{"compound": "IrPtAl2", "space_group": "P4/mmm", "method": "RPBE", "ΔEf [eV per atom]": -0.9}
{"compound": "cubic CdF2", "system": "+1.6% biaxial strain in the (001) plane", "method": "LDA", "atomic volume [Å3/atom]": 13, "experimental value": "unstrained CdF2 (Fm-3m): volume 13.03 Å³/atom (diffraction)"}
{"compound": "L12 TiPd3", "system": "+1.6% uniaxial strain along [001]", "method": "SevenNet-0 (machine-learned potential)", "atomic volume [Å3/atom]": 15, "experimental value": "unstrained TiPd3 (Pm-3m): volume 13.94 Å³/atom (diffraction)"}
{"compound": "HfSiC2", "space_group": "P3m1", "method": "HSE06@PBE", "theoretical electronic band gap [eV]": 1.9}